Computed values

compound & space group & case & method & remark & result & expt. \\
\hline
Au₇GeSi & #156 & - & DFT (PBE) & - & formation enthalpy 0.1 eV atom⁻¹ & - \\
sphalerite (ZnS) & - & - & DFT (r2SCAN) & without LO-TO splitting & highest Γ-point phonon frequency 271 cm⁻¹ & highest zone-centre phonon 276.9 cm⁻¹ (inelastic neutron scattering at room temperature) \\
VCuOTe & #129 & biaxial ε_∥ = -1%, (001) plane & MACE-MPA-0 (machine-learned potential) & - & atomic volume 17 Å³ per atom & - \\
SiGe9 & Imm2 & - & PET-OMat-S (machine-learned potential) & - & G_H 44.31 GPa; Hill Young's modulus E_H 106.0 GPa & - \\
hcp Ru & - & biaxial ε_∥ = +0.75%, (10-10) plane & PET-OMAD-S (machine-learned potential) & - & strain energy 3.038 meV per atom; direction-averaged in-plane stress σ_ip (positive for tension) 4.831 GPa & - \\
ordered Ta₀.₅Nb₀.₅V₂ & #216 & - & DFT (r2SCAN) & - & computed bandgap 0.0 eV & - \\
TlBiSeTe & R3m & -2% biaxial strain in the (0001) plane & DFT (PBEsol) & doubtful: the gap is so narrow that the bands may be crossed or inverted & computed E_g^dir 0.217 eV & - \\
wurtzite InSb & - & initial structure: wurtzite & DFT (PBEsol) & - & ΔE relative to the B1 phase -72.02 meV per atom & - \\
ordered Si₀.₅Ge₀.₅ & #156 & +3.6% strain along the [11-20] axis, no transverse cell relaxation & Tersoff (force field) & - & strain energy 13.72 meV per atom; longitudinal stress in uniaxial tension (+) or compression (−) 5.614 GPa & - \\
Rb₃As₅O₉ & #157 & - & MACE-MPA-0 (machine-learned potential) & - & G_H 4.22 GPa; Hill Young's modulus E_H 11.50 GPa; elastic stiffness constant C11 22.85 GPa; elastic stiffness constant C12 16.45 GPa; elastic stiffness constant C13 6.31 GPa; elastic stiffness constant C33 23.33 GPa & - \\
Ti₃NbSi₂Ge₂ & #47 & -1.5% uniaxial deformation along [001] & DFT (PBE) & - & average DOS within approximately ±0.2 eV of the Fermi level 0.613 states/eV per atom; strain energy 1.331 meV per atom; longitudinal stress in uniaxial tension (+) or compression (−) -1.923 GPa & - \\
Nb2VN3 & C2/m & - & DFT (r2SCAN) & - & shortest center-to-vertex distance in the Nb coordination polyhedron 2.103 Å; distance from Nb to its farthest first-shell neighbor 2.249 Å & - \\
AgLiClBr & #123 & - & DFT (PBE) & - & elastic stiffness constant C13 28.42 GPa; elastic stiffness constant C33 54.95 GPa; elastic stiffness constant C44 10.82 GPa & - \\
CuCaSi & #189 & - & SevenNet-0 (machine-learned potential) & - & bulk modulus B 75 GPa & - \\
ZnPdMg₂ & #123 & +1% strain along the [001] axis, no transverse cell relaxation & revTPSS & - & average DOS within approximately ±0.2 eV of the Fermi level 0.307 states/eV per atom & - \\
In4GaAl2P7 & R3m & - & GFN1-xTB (tight binding) & - & elastic stiffness constant C44 25.67 GPa; Voigt-Reuss-Hill Poisson ratio ν_VRH 0.319; hardness (Vickers, empirical estimate) 4.297 GPa; polycrystalline longitudinal sound velocity 5.221 km s⁻¹; polycrystalline shear wave velocity 2.694 km s⁻¹; θ_D^el 310.5 K & - \\